DFT results

DD-PBE0 gives Sr2SSe [R3m] a calculated lowest direct band-gap energy E_dir of 4.083 eV.
PBEsol gives MgO [F-43m] a calculated lowest direct band-gap energy E_dir of 3.516 eV. In the lab, MgO (Fm-3m) shows a band gap of 7.7 eV (direct, optical).
HISS gives InBiO4 [Cmmm] (+1.5% biaxial strain in the (001) plane, other dimensions held) a calculated lowest direct band-gap energy E_dir of 1.924 eV, a strain-induced change in total energy of 6.702 meV/atom and a mean in-plane stress (negative in compression) of 5.511 GPa.
DSH gives CdTe [R3m] a calculated lowest direct band-gap energy E_dir of 1.821 eV. As measured, CdTe (F-43m) has a band gap of 1.45 eV (bulk).
rVV10 gives TiClI3 [P63mc] (at 1.5 GPa) a calculated lowest direct band-gap energy E_dir of 1.421 eV.
ωB97X predicts that magnesite (MgCO3) (-4.5% uniaxial strain along [1-100], other dimensions held) has a calculated lowest direct band-gap energy E_dir of 12.97 eV.
r2SCANh gives scheelite-type ScVO4 [I41/a] (+1.5% biaxial strain in the (001) plane, other dimensions held) a calculated lowest direct band-gap energy E_dir of 3.697 eV, a strain-induced change in total energy of 6.514 meV/atom and a mean in-plane stress (negative in compression) of 6.459 GPa. Measurements on unstrained ScVO4 (I41/amd) find an optical gap of 3.49 eV (77 K, lowest band of the luminescence excitation spectrum).
r2SCAN gives cubic CdSe [F-43m] (+3% uniaxial strain along [110]) a calculated lowest direct band-gap energy E_dir of 0.946 eV. In the lab, unstrained CdSe (zincblende, F-43m) shows a band gap of 1.7 eV (300 K).
HSE06 predicts that Sc4S3O4 [Amm2] has a calculated lowest direct band-gap energy E_dir of 2.585 eV and a hole conductivity effective mass (directional harmonic mean) of 0.627 m0.
ωB97X gives MgSc2GeO6 [R-3] a calculated lowest direct band-gap energy E_dir of 11.92 eV.
HSE06 predicts that LaCuOSe [P4/nmm] has a calculated lowest direct band-gap energy E_dir of 2.687 eV. Experimentally, LaCuOSe (P4/nmm) has a band gap of 2.8 eV (direct).
DD-PBE0 predicts that Na2Pb2Se3 [C2/m] has a calculated lowest direct band-gap energy E_dir of 2.186 eV.
HSE06 gives CuAl3P2Se2 [P-4m2] (on the lattice of CuGa3P2Se2) a calculated lowest direct band-gap energy E_dir of 1.917 eV.
SCAN+rVV10 gives Cs2RbTlCl4 [I4/mmm] (+2% uniaxial strain along [001], other dimensions held) a calculated lowest direct band-gap energy E_dir of 4.269 eV.
HSE06 gives ScGaAl2N4 [Cmmm] (+1.2% uniaxial strain along [100]) a calculated lowest direct band-gap energy E_dir of 3.544 eV.
TASK gives BaTe [Pm-3m] (at 3 GPa) a calculated lowest direct band-gap energy E_dir of 2.135 eV.